DFT results

Formula	Space group	System	Functional	Remark	Result	experiment
NiAs-type PtSb	P63/mmc	(10-10) surface, 7.3 Å film	vdW-DF-C09	-	density of states within about 0.2 eV of the Fermi level 0.681 states/eV per atom	-
orthorhombic NbPSe (100)	Immm	3.4 Å film	r2SCAN	-	density of states within about 0.2 eV of the Fermi level 0.792 states/eV per atom	-
hcp Zn (0001)	P63/mmc	12.4 Å film	PBE+D3(BJ)	-	density of states within about 0.2 eV of the Fermi level 0.222 states/eV per atom	-
rock-salt ScS	Fm-3m	(110) surface, 9.1 Å film	r2SCAN	-	density of states within about 0.2 eV of the Fermi level 0.698 states/eV per atom	-
bcc Fe	Im-3m	(110) surface, 5.9 Å film	PBE	-	density of states within about 0.2 eV of the Fermi level 1.087 states/eV per atom; spin polarisation near the Fermi level -27.44 %; largest spin moment on one atom 2.579 μB	-
cubic Co	Fm-3m	-	rev-vdW-DF2	-	density of states within about 0.2 eV of the Fermi level 1.163 states/eV per atom; mean Fermi velocity 3.696 10⁵ m/s; spin polarisation near the Fermi level -73.92 %; largest spin moment on one atom 1.595 μB	Co (cubic close-packed (fcc), nanocrystalline, Fm-3m): ordered moment = 1.8 μB (film, 21.6 nm, for Co, 300 K, SQUID magnetometry)
EuGe2-type CaSi2	P-3m1	(11-20) surface, 11.6 Å film	LDA	-	density of states within about 0.2 eV of the Fermi level 0.225 states/eV per atom	-
fcc Al (001)	-	6.0 Å film	r2SCAN+D3(BJ)	-	density of states within about 0.2 eV of the Fermi level 0.299 states/eV per atom	-
tetragonal NaPd3 (100)	I4/mmm	3.9 Å film	PBE	-	density of states within about 0.2 eV of the Fermi level 1.030 states/eV per atom	-
bcc Mo	-	-	PBE	-	density of states within about 0.2 eV of the Fermi level 0.625 states/eV per atom; mean Fermi velocity 7.846 10⁵ m/s	-
B2 MgAu	Pm-3m	(110) surface, 20.8 Å film	PBEsol	-	density of states within about 0.2 eV of the Fermi level 0.302 states/eV per atom	-
LaFeSi	-	(100) slab, about 8 Å thick (on the ordered crystal's own axes)	r2SCAN+rVV10	-	density of states within about 0.2 eV of the Fermi level 1.065 states/eV per atom	-
L12 LaSn3 (111)	-	13.7 Å film	revPBE	doubtful	density of states within about 0.2 eV of the Fermi level 0.535 states/eV per atom	-
orthorhombic FeNiB2 (100)	Pmn21	4.6 Å film	RPBE	doubtful	density of states within about 0.2 eV of the Fermi level 0.466 states/eV per atom	-
Pt2Ni	P-3m1	(0001) surface, 12.9 Å film	PBEsol	-	density of states within about 0.2 eV of the Fermi level 1.502 states/eV per atom; spin polarisation near the Fermi level -60.04 %; largest spin moment on one atom 0.959 μB	-
monoclinic TaWMoS6	Cm	2D sheet, 2 layers	r2SCAN+D3(BJ)	-	density of states within about 0.2 eV of the Fermi level 0.288 states/eV per atom	-
orthorhombic Ge2SiC (100)	Pmn21	7.7 Å film	LDA	-	density of states within about 0.2 eV of the Fermi level 0.292 states/eV per atom	-
trigonal Pt2Ga3 (0001)	P-3m1	10.5 Å film	r2SCAN	doubtful	density of states within about 0.2 eV of the Fermi level 0.213 states/eV per atom	-
orthorhombic NiS2 (001)	Pnma	8.3 Å film	WC	-	density of states within about 0.2 eV of the Fermi level 0.677 states/eV per atom	-
FeB-type TiSi	Pnma	(001) surface, 9.9 Å film	PBE	-	density of states within about 0.2 eV of the Fermi level 0.822 states/eV per atom	-
CrB-type VB	-	-	PBE	-	density of states within about 0.2 eV of the Fermi level 0.312 states/eV per atom; mean Fermi velocity 3.809 10⁵ m/s	-
K2NiF4-type Sr2VO4 (001)	-	6.3 Å film	r2SCAN	-	density of states within about 0.2 eV of the Fermi level 0.372 states/eV per atom; spin polarisation near the Fermi level 96.63 %; largest spin moment on one atom 0.972 μB	-
tetragonal PbPd2As2	P4/nmm	-	PBE	-	density of states within about 0.2 eV of the Fermi level 0.456 states/eV per atom	-
Mn2AlSb	-	(100) slab, about 10 Å thick (on the ordered crystal's own axes)	r2SCAN	-	density of states within about 0.2 eV of the Fermi level 0.601 states/eV per atom; spin polarisation near the Fermi level -32.49 %; largest spin moment on one atom 3.671 μB	-
tetragonal AuIn (110)	P4/mmm	5.3 Å film	r2SCAN	-	density of states within about 0.2 eV of the Fermi level 0.384 states/eV per atom	-
orthorhombic Ta2MoSi6	C222	-	PBE	-	density of states within about 0.2 eV of the Fermi level 0.308 states/eV per atom	-
tetragonal CoNi2Si6 (100)	I4/mmm	3.8 Å film	PBE	-	density of states within about 0.2 eV of the Fermi level 0.442 states/eV per atom	-
tetragonal Nb3Au2	I4/mmm	-	LDA	-	density of states within about 0.2 eV of the Fermi level 0.686 states/eV per atom	-
IrPt4	I4/m	-	PBEsol	-	density of states within about 0.2 eV of the Fermi level 1.620 states/eV per atom	-
monoclinic MoP4 (001)	C2/c	10.8 Å film	PBE	-	density of states within about 0.2 eV of the Fermi level 0.300 states/eV per atom	-
Ni2SeS	P-6m2	(11-20) surface, 3.6 Å film	LDA	-	density of states within about 0.2 eV of the Fermi level 1.010 states/eV per atom	-
Ti	-	(001) film, about 12 Å thick, with Fe for the outermost Ti	PBEsol	-	density of states within about 0.2 eV of the Fermi level 1.772 states/eV per atom; spin polarisation near the Fermi level -51.00 %; largest spin moment on one atom 2.435 μB	-